1. GeSi2N4 in P2_1/m, ε_[010] = -1%, uniaxial: PET-OMat-S (machine-learned potential) energy relative to the unstrained structure 1.403 meV per atom, σ (uniaxial, tension positive) -4.187 GPa
2. MgZn3S3Se in R3m, +1.5% [1-100] uniaxial strain, lateral dimensions fixed: GGA-PBEsol electron effective mass 0.16 m0
3. NaLiS2 in P63/mmc, +1.6% uniaxial strain along [1-100], other dimensions held: SCAN theoretical lowest direct bandgap 1.324 eV
4. HfTiNbN3 in Cmmm: GGA-PBEsol volume per atom 10 Å³/atom
5. h-BN in P63/mmc: rev-vdW-DF2 volume per atom 9 Å³/atom [lab value: volume = 9.04 Å³/atom (diffraction)]
6. Pb7SeTe6 in C2/m, biaxially strained by +0.8% in the (001) plane: GGA-PBEsol unit-cell edge length a 19.87 Å, lattice constant b 4.558 Å, cell parameter along the c axis 10.99 Å, ρ 8.259 g/cm3, avg. NN distance rNN 3.173 Å, minimum first-shell coordination distance d_min of Pb 3.102 Å
7. Ti3InC in Pm-3m, in the Sc3InC lattice: GGA-PBEsol DOS within ~0.2 eV of EF 0.902 states/eV per atom, G_VRH 51.59 GPa, modulus of elasticity (Hill average) 118.6 GPa, elastic tensor component C11 127.9 GPa, elastic tensor component C12 20.61 GPa, elastic tensor component C44 50.25 GPa
8. InGaS3 in P6_3/mmc: MACE-MPA-0 (machine-learned potential) elastic tensor component C44 33.15 GPa
9. Pb2ZnS2Se in P3m1: PET-OMAD-S (machine-learned potential) lowest q = 0 optical phonon frequency ν_opt (minus sign if imaginary) 40.06 cm⁻¹
10. AlVSe4, sheet, -0.75% biaxial strain in its plane: PET-OMAD-S (machine-learned potential) energy relative to the unstrained structure 0.885 meV per atom, average in-plane stress (tensile positive) -0.569 N/m
11. CoPdSi2 in P2_1: GGA-PBEsol unit-cell edge length a 4.600 Å, lattice constant b 4.621 Å, cell parameter along the c axis 4.613 Å, ρ 7.506 g/cm3, avg. NN distance rNN 2.385 Å, lattice angle β of the conventional cell 91.82 °
12. CrNbVN3 in P-62c: GGA-PBE DOS within ~0.4 eV of EF 0.402 states/eV per atom, spin polarisation in the vicinity of the Fermi level 48.71 %, largest on-site spin moment 1.478 μ_B, energy relative to the P-6 ordering -3.942 meV per atom
13. CsCl-type ruthenium monosilicide: GGA-PBE DOS within ~0.2 eV of EF 0.128 states/eV per atom
14. GeSiN2O in Cc, biaxially strained by +0.5% in the (001) plane: MACE-MPA-0 (machine-learned potential) energy relative to the unstrained structure 0.489 meV per atom, ⟨σ∥⟩ (tension positive) 1.170 GPa
15. MnFe4Pd5 in P2/m, in the MnFe4Ni5 lattice: GGA-PBEsol magnetization M 1.3 μB/atom
16. K2Sn2Se5 in C2/c, biaxially strained by +1% in the (010) plane: PET-OMat-S (machine-learned potential) volume per atom 32 Å³/atom
17. SnSi5Ge6 in P3m1: GGA-PBE volume per atom 23 Å³/atom
18. cubic lead zirconate in Pm-3m, Pmmm initial structure: HSE06@PBE theoretical lowest direct bandgap 3.479 eV
19. NaInO2 in R-3m, +2.4% biaxial strain in the (0001) plane: SevenNet-0 (machine-learned potential) energy relative to the unstrained structure 11.22 meV per atom, ⟨σ∥⟩ (tension positive) 5.615 GPa
20. Sc2AsPO8 in I-4m2, biaxially strained by +1.5% in the (001) plane: GGA-PBEsol direction-averaged hole mass mh (harmonic mean) 2.839 m0, energy relative to the unstrained structure 3.365 meV per atom, ⟨σ∥⟩ (tension positive) 3.353 GPa
21. niccolite (nickel arsenide): r2SCAN+rVV10 DOS within ~0.2 eV of EF 0.473 states/eV per atom, average Fermi velocity 6.383 10⁵ m/s
22. BaS in P63/mmc, started as NiAs type: GGA-PBEsol volume per atom 32 Å³/atom [lab value: BaS (Fm-3m): volume = 32.58 Å³/atom (diffraction)]
23. ZrGeSi2O8 in C2, -4.5% biaxial strain in the (100) plane, other dimensions held: PW91 (remark: doubtful) direction-averaged hole mass mh (harmonic mean) 3.140 m0
24. 1T-hafnium diselenide in P-3m1, ε_biax = +3% in the (0001) plane, all other strains zero: optB88-vdW lowest q = 0 optical phonon frequency ν_opt (minus sign if imaginary) 84.63 cm⁻¹
25. AuCu3-type ScIn3 in Pm-3m: GGA-PBEsol G_VRH 27.01 GPa, modulus of elasticity (Hill average) 71.25 GPa, elastic tensor component C11 103.2 GPa, elastic tensor component C12 46.72 GPa, elastic tensor component C44 26.21 GPa, ν (Hill average) 0.319
26. Ge3Si7 in R3m: GFN1-xTB (tight binding) direction-averaged hole mass mh (harmonic mean) 0.207 m0, G_VRH 42.83 GPa, modulus of elasticity (Hill average) 109.2 GPa, elastic tensor component C11 144.5 GPa, elastic tensor component C12 52.82 GPa
27. TiSiN2O in Cc, +2.4% biaxial strain in the (010) plane: r2SCAN meta-GGA unit-cell edge length a 9.775 Å, lattice constant b 5.645 Å, cell parameter along the c axis 5.206 Å, ρ 2.774 g/cm3, avg. NN distance rNN 1.717 Å, minimum first-shell coordination distance d_min of Ti 1.838 Å
28. PbSrTi2O6 in P4/mmm: revPBE volume per atom 13 Å³/atom
29. CdZnC4N4S4 in I-4: GGA-PBEsol unit-cell edge length a 11.03 Å, cell parameter along the c axis 4.681 Å, ρ 2.393 g/cm3, avg. NN distance rNN 1.459 Å, minimum first-shell coordination distance d_min of C 1.175 Å, d_max from C to its first coordination shell 1.175 Å [lab value: a = 11.135, c = 4.376 Å (X-ray diffraction)]
30. WGeSiO6 in P2: GGA-PBE theoretical energy band gap 0.6 eV
31. hcp palladium: optB86b-vdW DOS within ~0.2 eV of EF 2.377 states/eV per atom
32. Li4Ga4S3Se5 in P3m1, in the In4Ga4S3Se5 lattice: DFT-LDA DOS within ~0.4 eV of EF 0.293 states/eV per atom